DFT results

At the HSE06@PBE level, the (0 1 0) surface plane of orthorhombic HfSiO4 (space group Cmmm) (thickness t = 13.1 Å) shows a calculated band gap Eg of 3.58 eV. When bulk HfSiO4 (amorphous) is measured, the band gap is 6.0 eV.
According to DFT-LDA, orthorhombic AlIn2As3 (space group Imm2) has a calculated band gap Eg of 0.22 eV.
According to HSE, tetragonal MgHg2SeTe2 (space group I-4m2) has a calculated band gap Eg of 0.76 eV.
According to GGA-PBEsol, monoclinic Ag2Mo3 (space group C2/m) has a calculated band gap Eg of 0.00 eV.
At the GGA-PBE level, tetragonal CuLiO (space group I4/mmm) shows a calculated band gap Eg of 1.28 eV.
At the HSE06@PBE level, MgO (space group Fm-3m) shows a calculated band gap Eg of 6.19 eV. In experiments on it, the band gap is 7.8 eV (direct).
According to GLLB-SC, a sheet of MgZnCl4 (space group P2/m) (2 layers) has a calculated band gap Eg of 7.08 eV.
At the HSE level, an ultrathin sheet of GaSe shows a calculated band gap Eg of 2.75 eV.
At the HSE level, ZrO2 (space group Pca21) shows a calculated band gap Eg of 5.56 eV. Experimentally, ZrO2 (phase not stated) has a band gap of 5.8 eV (gate oxide).
At the GGA-PBEsol level, orthorhombic ZnMg3O4 (space group Pmmm) shows a calculated band gap Eg of 2.92 eV.
At the HSEsol level, Hf2ZrTiN4Br4 (space group Fmm2) shows a calculated band gap Eg of 2.45 eV.
According to HSE06@PBE, monoclinic ZrSiN2O (space group Cm) has a calculated band gap Eg of 4.31 eV.
At the PBE+D3 level, rhombohedral Ga3InCdMgO8 (space group R3m) shows a calculated band gap Eg of 1.85 eV.
At the HSE06@PBE level, Li2ClF (space group P4/mmm) shows a calculated band gap Eg of 7.92 eV.
According to WC, In2PN (space group P-4m2) has a calculated band gap Eg of 0.00 eV.
According to optB88-vdW, Nb3CN2 (space group Immm) has a calculated band gap Eg of 0.00 eV.
At the HSE06@PBE level, trigonal Ga2SeS (space group P3m1) shows a calculated band gap Eg of 1.91 eV.
At the HSE level, the (1 1 0) surface plane of tetragonal ZnMgO2 (space group P4/mmm) (thickness t = 6.4 Å) shows a calculated band gap Eg of 2.69 eV. In the lab, Mg0.5Zn0.5O (alloy) shows a band gap of 4.5 eV (film, metastable solid solution).
According to RPBE, tetragonal AlAg (space group I41/amd) has a calculated band gap Eg of 0.00 eV.
At the GGA-PBE level, orthorhombic PbSnZr2H6 (space group Amm2) shows a calculated band gap Eg of 0.00 eV.
At the DFT-LDA level, the (11-20) surface plane of N-phase NbNaO3 (thickness t = 11.0 Å) shows a calculated band gap Eg of 2.43 eV. Experimentally, bulk NbNaO3 (Pbcm) has a band gap of 3.48 eV.
At the HSE06@PBE level, cubic ReLiSrBaO6 (space group F-43m) shows a calculated band gap Eg of 3.35 eV.
According to rSCAN, BeGeAs2 (space group P3m1) has a calculated band gap Eg of 0.00 eV.
According to HSE06@PBE, the (0 0 1) surface plane of orthorhombic AgLuSe2 (space group P212121) (thickness t = 6.7 Å) has a calculated band gap Eg of 3.39 eV.
At the HSE level, an ultrathin sheet of Ga6Se3TeS2 shows a calculated band gap Eg of 3.08 eV.
At the HSE06@PBE level, the (110) surface of zinc-blende GaN (space group F-43m) (7.9 Å film) shows a calculated band gap Eg of 2.75 eV. Measurements on bulk GaN (zincblende, F-43m) find a band gap of 3.3 eV (0 K, direct).
According to r2SCAN+D3(BJ), an ultrathin sheet of monoclinic Bi4S3Se3 (space group C2/m) (1 monolayer) has a calculated band gap Eg of 1.30 eV.
According to r²SCAN, trigonal AsI3 (space group P-31m) has a calculated band gap Eg of 2.09 eV. In the lab, AsI3 (R-3) shows a band gap of 2.08 eV (293 K, indirect, optical absorption).
According to B3LYP, sulvanite VCu3S4 (remark: doubtful: the run may have ended in a false, metastable or unconverged electronic or spin state) has a calculated band gap Eg of 2.55 eV. In the lab, it shows a band gap of 1.3 eV (infrared absorption edge).
At the HSE level, rhombohedral Al5P3N2 (space group R3m) shows a calculated band gap Eg of 0.67 eV.
According to PBE0@PBE, the (0 1 0) surface plane of orthorhombic AlGa2As3 (space group Imm2) (thickness t = 12.2 Å) has a calculated band gap Eg of 2.28 eV.
At the rVV10 level, the (010) surface of Na2PtO2 (space group Immm) (4.6 Å film) (remark: doubtful: the gap is so narrow that the bands may be crossed or inverted) shows a calculated band gap Eg of 0.08 eV.